When AlInSe$_3$ (R3m) is calculated with HSE06+D3, the length of lattice vector a is 3.853 Å, the lattice constant c is 29.10 Å, the density is 5.043 g/cm³ and the average nearest-neighbor distance ⟨d$_{NN}$⟩ is 2.538 Å. We ran GGA-PBEsol on Mg$_4$SSe$_2$Te (Pmm2) (under 2 GPa pressure) and found that its length of lattice vector a is 4.187 Å, its lattice parameter b is 8.437 Å, its lattice constant c is 5.822 Å, its density is 3.349 g/cm³, its average nearest-neighbor distance ⟨d$_{NN}$⟩ is 2.508 Å and its Mg-site bond length averaged over the 4 nearest neighbours is 2.562 Å. When Co$_2$AuCu$_2$In (P3m1) (under 4 GPa pressure) is calculated with GGA-PBEsol, the length of lattice vector a is 4.173 Å, the lattice constant c is 5.193 Å, the density is 11.80 g/cm³, the average nearest-neighbor distance ⟨d$_{NN}$⟩ is 2.527 Å, the minimum first-shell distance around Co is 2.521 Å and the maximum distance from Co to its first-shell neighbors is 2.945 Å. When Sr$_2$WO$_4$ (I4/mmm) ((100) in-plane biaxial strain of +3%) is calculated with r²SCAN, the length of lattice vector a is 3.926 Å, the lattice constant c is 13.33 Å, the density is 6.848 g/cm³, the average nearest-neighbor distance ⟨d$_{NN}$⟩ is 2.176 Å, the minimum first-shell distance around W is 1.963 Å and the maximum distance from W to its first-shell neighbors is 2.147 Å. We ran r²SCAN on BaO$_4$ (C2/c) and found that its length of lattice vector a is 4.936 Å, its lattice parameter b is 8.423 Å, its lattice constant c is 6.744 Å, its density is 4.774 g/cm³, its average nearest-neighbor distance ⟨d$_{NN}$⟩ is 1.615 Å and its angle β between the conventional lattice vectors a and c is 92.57 deg. When AgCuHgSnTe4 (I-4) is calculated with r²SCAN, the length of lattice vector a is 6.403 Å, the lattice constant c is 12.50 Å, the density is 6.487 g/cm³ and the average nearest-neighbor distance ⟨d$_{NN}$⟩ is 2.662 Å. We ran GGA-PBEsol on ScFeSb (P6$_3$mc) (non-spin-polarized) and found that its length of lattice vector a is 4.338 Å, its lattice constant c is 6.329 Å, its density is 7.166 g/cm³ and its average nearest-neighbor distance ⟨d$_{NN}$⟩ is 2.624 Å. We ran HSE on Ag2InAsTe4 (I-4) and found that its length of lattice vector a is 6.527 Å, its lattice constant c is 12.79 Å, its density is 5.583 g/cm³ and its average nearest-neighbor distance ⟨d$_{NN}$⟩ is 2.802 Å. When GaAlO$_3$ (R3m) is calculated with GGA-PBEsol, the length of lattice vector a is 3.076 Å, the lattice constant c is 17.54 Å, the density is 5.013 g/cm³ and the average nearest-neighbor distance ⟨d$_{NN}$⟩ is 1.888 Å. When LiY$_2$RuO$_6$ (C2/m) is calculated with HSE, the length of lattice vector a is 9.559 Å, the lattice parameter b is 5.344 Å, the lattice constant c is 5.364 Å, the density is 5.568 g/cm³, the average nearest-neighbor distance ⟨d$_{NN}$⟩ is 1.994 Å and the angle β between the conventional lattice vectors a and c is 123.8 deg. When TaMoRh$_8$ (Cmmm) ((001) in-plane biaxial strain of +1%) is calculated with r²SCAN, the length of lattice vector a is 3.893 Å, the lattice parameter b is 19.41 Å, the lattice constant c is 3.812 Å, the density is 12.68 g/cm³, the average nearest-neighbor distance ⟨d$_{NN}$⟩ is 2.695 Å and the minimum first-shell distance around Rh is 2.652 Å. We ran r²SCAN on Hf$_5$Bi$_4$ (I4/m) and found that its length of lattice vector a is 11.06 Å, its lattice constant c is 3.851 Å, its density is 12.18 g/cm³ and its average nearest-neighbor distance ⟨d$_{NN}$⟩ is 3.005 Å. When KAsHf$_2$O$_6$ (Amm2) (under 6 GPa pressure) is calculated with r²SCAN, the length of lattice vector a is 8.057 Å, the lattice parameter b is 5.635 Å, the lattice constant c is 5.839 Å, the density is 7.103 g/cm³ and the average nearest-neighbor distance ⟨d$_{NN}$⟩ is 2.028 Å. When PdNiSn$_2$ (P4mm) ((001) in-plane biaxial strain of +3%) is calculated with r²SCAN, the length of lattice vector a is 3.769 Å, the lattice constant c is 5.286 Å, the density is 8.899 g/cm³, the average nearest-neighbor distance ⟨d$_{NN}$⟩ is 2.608 Å, the minimum first-shell distance around Ni is 2.632 Å and the maximum distance from Ni to its first-shell neighbors is 2.783 Å. We ran r2SCAN+D3(BJ) on TaNbS$_4$ (R3m) and found that its length of lattice vector a is 3.342 Å, its lattice constant c is 35.78 Å, its density is 5.787 g/cm³ and its average nearest-neighbor distance ⟨d$_{NN}$⟩ is 2.468 Å. We ran r²SCAN on CaVCrB$_6$ (Imm2) and found that its length of lattice vector a is 3.053 Å, its lattice parameter b is 6.687 Å, its lattice constant c is 8.276 Å, its density is 4.086 g/cm³, its average nearest-neighbor distance ⟨d$_{NN}$⟩ is 1.959 Å and its minimum first-shell distance around V is 2.156 Å. When B19 WIr (ε_[001] = +2.4%, uniaxial) is calculated with r²SCAN, the length of lattice vector a is 4.420 Å, the lattice parameter b is 2.758 Å, the lattice constant c is 4.942 Å, the density is 20.73 g/cm³, the average nearest-neighbor distance ⟨d$_{NN}$⟩ is 2.712 Å and the minimum first-shell distance around Ir is 2.712 Å. Experiment gives WIr (Pmma) a = 4.452, b = 2.76, c = 4.811 Å (on the paper's own axes). When LiTaO$_3$ (Pnma) is calculated with GGA-PBEsol, the length of lattice vector a is 5.072 Å, the lattice parameter b is 8.534 Å, the lattice constant c is 4.693 Å, the density is 7.712 g/cm³ and the average nearest-neighbor distance ⟨d$_{NN}$⟩ is 1.927 Å. When LiTaO3 (trigonal, R3c) is measured, the density is 7.454 g/cm³ (298 K, X-ray density). We ran HSE06+D3 on C$_{20}$H$_8$N$_2$S$_4$ (P2$_1$/c) and found that its length of lattice vector a is 11.37 Å, its lattice parameter b is 5.023 Å, its lattice constant c is 18.14 Å, its density is 1.646 g/cm³, its average nearest-neighbor distance ⟨d$_{NN}$⟩ is 1.271 Å and its angle β between the conventional lattice vectors a and c is 128.0 deg. When it is measured, a = 11.247, b = 5.014 Å (single crystal, 173.1 K, single-crystal X-ray diffraction, on the paper's own axes). We ran GGA-PBEsol on CrFe$_2$Rh (I-4m2) (remark: doubtful) and found that its length of lattice vector a is 3.606 Å, its lattice constant c is 7.315 Å, its density is 9.306 g/cm³ and its average nearest-neighbor distance ⟨d$_{NN}$⟩ is 2.550 Å. We ran r2SCAN+D3(BJ) on Ge$_3$Cl$_8$ (F-43c) and found that its length of lattice vector a is 17.37 Å, its density is 2.541 g/cm³, its average nearest-neighbor distance ⟨d$_{NN}$⟩ is 2.140 Å, its minimum first-shell distance around Ge is 2.112 Å and its maximum distance from Ge to its first-shell neighbors is 2.428 Å. We ran r²SCAN on VCo2Si3 (R3m) and found that its length of lattice vector a is 3.743 Å, its lattice constant c is 19.07 Å, its density is 5.449 g/cm³, its average nearest-neighbor distance ⟨d$_{NN}$⟩ is 2.307 Å, its minimum first-shell distance around Si is 2.307 Å and its maximum distance from Si to its first-shell neighbors is 2.735 Å. We ran r²SCAN on Sc$_2$FeAlC (P4/mmm) (under 6 GPa pressure) and found that its length of lattice vector a is 4.470 Å, its lattice constant c is 3.607 Å, its density is 4.257 g/cm³, its average nearest-neighbor distance ⟨d$_{NN}$⟩ is 2.190 Å, its minimum first-shell distance around Fe is 1.803 Å and its maximum distance from Fe to its first-shell neighbors is 1.803 Å. When SrCu$_2$O$_2$ (I4$_1$/amd) ((110) in-plane biaxial strain of +0.5%) is calculated with HSE, the length of lattice vector a is 5.495 Å, the lattice constant c is 9.883 Å, the density is 5.490 g/cm³, the average nearest-neighbor distance ⟨d$_{NN}$⟩ is 1.973 Å, the minimum first-shell distance around Sr is 2.470 Å and the maximum distance from Sr to its first-shell neighbors is 2.748 Å. Measurements on unstrained SrCu2O2 (I41/amd) find a = 5.48, c = 9.82 Å and a density of 5.54 g/cm³ (single crystal, X-ray density, X-ray diffraction). We ran r²SCAN on UReB$_3$ (P6$_3$/mmc) (ε_[11-20] = +2.4%, uniaxial) and found that its length of lattice vector a is 5.076 Å, its lattice constant c is 5.074 Å, its density is 13.21 g/cm³, its average nearest-neighbor distance ⟨d$_{NN}$⟩ is 2.014 Å, its minimum first-shell distance around B is 1.730 Å and its maximum distance from B to its first-shell neighbors is 1.745 Å. Experiment gives unstrained UReB3 (P63/mmc) a = 5.083, c = 5.095 Å (diffraction). We ran r²SCAN on Ba$_3$Au$_4$In$_2$ (C2/m) and found that its length of lattice vector a is 12.49 Å, its lattice parameter b is 4.813 Å, its lattice constant c is 9.660 Å, its density is 8.933 g/cm³, its average nearest-neighbor distance ⟨d$_{NN}$⟩ is 3.005 Å and its angle β between the conventional lattice vectors a and c is 113.7 deg. When potassium rubidium silver oxide (KRb2Ag3O6) (P2/m, no. 10) is calculated with HSE, the length of lattice vector a is 4.865 Å, the lattice parameter b is 5.999 Å, the lattice constant c is 7.108 Å, the density is 5.069 g/cm³ and the average nearest-neighbor distance ⟨d$_{NN}$⟩ is 2.229 Å. When TiVN$_2$ (R-3m) is calculated with r²SCAN, the length of lattice vector a is 2.956 Å, the lattice constant c is 14.40 Å, the density is 5.800 g/cm³ and the average nearest-neighbor distance ⟨d$_{NN}$⟩ is 2.083 Å. When Ti$_6$CrSb$_2$ (Amm2) is calculated with GGA-PBEsol, the length of lattice vector a is 3.377 Å, the lattice parameter b is 12.60 Å, the lattice constant c is 7.256 Å, the density is 6.267 g/cm³, the average nearest-neighbor distance ⟨d$_{NN}$⟩ is 2.635 Å and the minimum first-shell distance around Cr is 2.427 Å. We ran HSE06+D3 on Sb$_4$S$_3$Se$_2$Te (P3m1) (ε_[1-100] = +1.5%, uniaxial) and found that its length of lattice vector a is 4.014 Å, its lattice constant c is 19.60 Å, its density is 5.330 g/cm³, its average nearest-neighbor distance ⟨d$_{NN}$⟩ is 2.755 Å, its minimum first-shell distance around S is 2.620 Å and its maximum distance from S to its first-shell neighbors is 2.931 Å. We ran HSE on Mg$_2$LaBiO$_6$ (R3) (R3 configuration, 100% heteroatomic pairs) and found that its length of lattice vector a is 5.481 Å, its lattice constant c is 14.51 Å, its density is 6.500 g/cm³ and its average nearest-neighbor distance ⟨d$_{NN}$⟩ is 2.083 Å. When Mg$_3$Cd$_3$S$_4$Se$_2$ (P3m1) ((0001) in-plane biaxial strain of +1.5%) is calculated with HSE, the length of lattice vector a is 4.221 Å, the lattice constant c is 19.95 Å, the density is 3.756 g/cm³, the average nearest-neighbor distance ⟨d$_{NN}$⟩ is 2.536 Å, the minimum first-shell distance around Mg is 2.455 Å and the maximum distance from Mg to its first-shell neighbors is 2.588 Å.